First-principles data

Compound; Symmetry; System; Functional; Remark; Top optical phonon [cm⁻¹]; expt.
AlGa3Sb2As2; Cm, monoclinic; -; PBE; without LO-TO splitting; 339; -
AlInO3; R3c, rhombohedral; -; MACE-MPA-0 (machine-learned potential); without LO-TO splitting; 650; -
AlBNAs; P-6m2, hexagonal; -; PBE+D3(BJ); without LO-TO splitting; 961; -
RbBiF4; R-3m; -; r2SCAN; without LO-TO splitting; 430; -
FeCoN2; P-4m2, tetragonal; -; PBE; without LO-TO splitting; 655; -
Al5PAs4; I-4, tetragonal; -3% biaxial strain in the (001) plane; GFN1-xTB (tight binding); without LO-TO splitting; 423; -
Sn2Pd3Sb2; Cm, monoclinic; -; PET-OMat-S (machine-learned potential); without LO-TO splitting; 183; -
SnSc6B2Sb; P4/mmm, tetragonal; -; PET-OMAD-S (machine-learned potential); without LO-TO splitting; 566; -
Al3AsSb2; P3m1, trigonal; +3% biaxial strain in the (11-20) plane, other dimensions held; PBE; without LO-TO splitting; 315; -
ZnAuH2; P4/mmm, tetragonal; -; PET-OMAD-S (machine-learned potential); "doubtful: it relaxed to a cell whose proportions differ from the given one's by over 8%; without LO-TO splitting"; 2233; -
B1 InN; -; -; PBE+rVV10L; without LO-TO splitting; 265; InN (F-43m): highest zone-centre phonon 457 cm⁻¹ (film, Raman scattering)
Ga3AlP4; P-43m, cubic; -3% biaxial strain in the (001) plane; PBEsol; without LO-TO splitting; 455; -
ZnGeN2; P3m1, trigonal; -; PBEsol; without LO-TO splitting; 764; ZnGeN2 (Pna21): highest zone-centre phonon 785.9 cm⁻¹ (single crystal, polarized micro-Raman)
NiAgCo6; P-6m2, hexagonal; -; EAM (force field); without LO-TO splitting; 294; -
Zn2STe; P3m1; -2.25% biaxial strain in the (11-20) plane, other dimensions held; Stillinger-Weber (force field); without LO-TO splitting; 440; -
Cu3Ag3N2; P-4m2, tetragonal; -; PET-OMat-S (machine-learned potential); without LO-TO splitting; 693; -
Mg2AsI; R3m, rhombohedral; +1.5% biaxial strain in the (0001) plane; PBEsol; without LO-TO splitting; 340; -
SrSi2; P-3m1; -; r2SCAN; without LO-TO splitting; 416; -
CsCl-type RuSi; Pm-3m, cubic; -1% uniaxial strain along [110]; PBE; without LO-TO splitting; 242; -
Cu5ClBr4; I4/mmm; -; PBE; without LO-TO splitting; 176; -
Cd2SeTe; R3m, rhombohedral; -1.2% biaxial strain in the (0001) plane; bond-order (force field); without LO-TO splitting; 218; -
TiTaSi2; Pmc2_1, orthorhombic; -; PET-OMat-S (machine-learned potential); without LO-TO splitting; 447; -
D022 Al3Ti; -; -; PBEsol; without LO-TO splitting; 350; -
MoNbSSe3; P3m1, trigonal; -; GFN1-xTB (tight binding); "doubtful: it relaxed to a cell whose proportions differ from the given one's by over 8%; without LO-TO splitting"; 350; -